DFT results

Mg3Al2Si3O12 [Ia-3d] by a hybrid's calculation of manganese's light (HSE06 ΔSCF on r²SCAN+U's structure, scaled to measurement) -> photon energy of Mn(II) emission 2.17 eV
monoclinic As2SeS2 [P21/c, #14] by HSE06 -> calculated band gap Eg 1.8 eV [observed: As2SeS2 (amorphous): optical gap 1.79 eV (298 K, glass; edge at 15% transmission, 0.178 cm thick (absorption about 8 cm-1), optical transmission)]
orthorhombic KCuThS3 [Cmcm, #63] by r2SCAN -> magnetic moment per atom 0.0 μB/atom
triclinic In14AlSb3As12(243) slab [P1, #1] by r2SCAN -> E_surf 0.6 J/m2
monoclinic Ba2MgIn2Se6 [C2/m, #12] by r²SCAN+rVV10 -> V/N 29 Å³/atom
TiSi2-type TiGe2(011) slab by r2SCAN -> workfunction 4.3 eV
orthorhombic BeSiAs2 [Pna21, #33] by HSE06 -> E_form -0.3 eV atom⁻¹
Hg2SnSe4 [I-4], (101) surface by r²SCAN+rVV10 (remark: may be polar) -> E_surf 0.5 J/m2
trigonal Sc18Hf4Zn41 [P3, #143], compare: mixture by PBEsol -> PBEsol equilibrium volume 16.72 Å³/atom, PBEsol formation energy -0.339 eV atom⁻¹
Al2SnO4 [Cm] by r2SCAN -> magnetic moment per atom 0.0 μB/atom
tetragonal Ir5B2P [I4/mcm, #140] by r2SCAN -> K0 293 GPa
Ba2MgTeO6 [R-3m] by r2SCAN -> K0 112 GPa
trigonal Na2TlPt3Ir3B7N7Te12 [P3, #143] by r²SCAN+rVV10 -> magnetic moment per atom 0.0 μB/atom
hexagonal LaNiSb(10-11) slab [P63/mmc, #194], no spin by r2SCAN -> workfunction 3.2 eV
Ag6In6SbTe5S5At [P1] by HSEsol -> volumetric mass density 5.86 g/cm^3, decomposition energy ΔEd (compound minus competing phases) 60 meV per atom
orthorhombic TlO(OH) [Cmc21, #36] by r²SCAN+rVV10 -> K0 71 GPa
tetragonal DySF [P4/nmm, #129] by the study of doping limits (r²SCAN+rVV10, against HSE06's band edges) -> p-type pinning energy relative to the VBM -0.12 eV, upper limit of the Fermi level under n-type doping, measured down from the CBM -1.41 eV, larger of the doping-limit offsets EC − E_lim(n) and E_lim(p) − EV -0.12 eV
NaMg3Ti7SiO16 [P1] by r²SCAN+U -> volumetric mass density 3.83 g/cm^3, decomposition energy ΔEd (compound minus competing phases) 39 meV per atom
Cs2PdS [Cmcm] by HSE06 with spin-orbit coupling -> minimum direct gap minus fundamental gap from HSE06 with spin-orbit coupling 0.06 eV, Eg(HSE06) − Eg(HSE06+SOC) 0.01 eV
orthorhombic BaSrCaONF [Pnma, #62] by HSE06 -> calculated smallest direct gap 2.74 eV, calculated band gap with SOC 2.70 eV, volumetric mass density 4.80 g/cm^3, decomposition energy ΔEd (compound minus competing phases) 69 meV per atom
tetragonal LaAgAl3(110) slab [I4mm, #107] by r2SCAN -> E_surf 1.3 J/m2
CuNiVO4 [Cmcm] by r²SCAN+rVV10 -> calculated band gap Eg 1.4 eV
triclinic GdIn7Se20 [P1, #1] by r²SCAN+rVV10 -> volumetric mass density 5.29 g/cm^3, decomposition energy ΔEd (compound minus competing phases) 72 meV per atom, E_coh 3.29 eV atom⁻¹
MgZnF4 [Cmcm], (112) surface by r2SCAN -> E_surf 0.3 J/m2
CrNi14Si [Pmmm] by r2SCAN -> K0 203 GPa
orthorhombic Mg4In5 [Cmmm, #65] by r²SCAN+rVV10 -> E_form -0.1 eV atom⁻¹
monoclinic Tl3CaCdTa3O14 [C2/c, #15] by PBEsol -> shear elastic modulus 59 GPa, tensile modulus 156 GPa
cation-ordered orthorhombic ZnTiN2(100) slab by r2SCAN -> r2SCAN-calculated energy of nondissociative adsorption of H2 -0.38 eV
LiSrGaO3 [Cc] by HSE06 -> calculated band gap Eg 4.8 eV
tetragonal CuRh2O4 by r2SCAN -> volumetric mass density 7.27 g/cm^3, decomposition energy ΔEd (compound minus competing phases) 19 meV per atom, E_coh 4.59 eV atom⁻¹, N(EF) 0.33 per eV per atom
rhombohedral CoAu7Bi4Sb12(0001) slab [R-3, #148], no spin by r2SCAN (remark: perhaps lowered by a distortion) -> E_surf 0.5 J/m2
AgSbO3 [Fd-3m] by HSE06 -> calculated band gap Eg 2.1 eV [observed: band gap 2.3 eV (powder, spectroscopic ellipsometry)]